DFT results

Experiment gives MgGeO3 (phase not stated) a formation enthalpy of -1208.3 kJ/mol (298 K). Calculations on magnesium metagermanate (Cm, monoclinic) with r²SCAN (remark: doubtful: it includes the strain energy of another functional's geometry) yield an E_form of -2.15 eV/atom.
Calculations on ZnMg5O6 (Cmmm, orthorhombic) (biaxial ε∥ = +0.5%, (001) plane) with rigid-ion Morse (force field) yield an elastic strain energy of 0.473 meV atom⁻¹ and a mean in-plane stress (negative in compression) of 1.579 GPa.
Calculations on BeInN (Cmce, orthorhombic) with PET-MAD-S 1.6 (machine-learned potential) (remark: without LO-TO splitting) yield a highest-frequency Γ mode without LO–TO splitting of 1065 cm-1.
Calculations on ordered Si2.5Ge0.5C2 (P3m1, trigonal) with PET-OMAD-S (machine-learned potential) yield an E_form of -0.03 eV/atom.
Calculations on VMoNb2Se8 (Pm, monoclinic) with GGA-PBEsol (remark: doubtful) yield an average Se-site bond length (3 nearest neighbors) of 2.519 Å.
Calculations on GeBiSb3Te7 (P3m1, trigonal) (biaxial ε∥ = -0.75%, (0001) plane) with PBE0@PBE (remark: doubtful: the step to a band edge, which was taken from another method's bands, may not hold here) yield a computed minimum direct band gap of 1.207 eV.
As measured, CaTiO3 (orthorhombic perovskite, Pnma) has a smallest direct gap of 3.5 eV (Gamma-Gamma, approximate). Calculations on calcium titanate (R3m, rhombohedral) with rSCAN yield a computed minimum direct band gap of 3.556 eV.
Measurements on unstrained ZnTe (F-43m) find a volume of 28.22 Å³/atom (diffraction). With r2SCAN+D3(BJ), we obtain for zinc telluride (F-43m, cubic) (biaxial ε∥ = -1%, (110) plane) a volume per atom of 27.4 A^3/atom.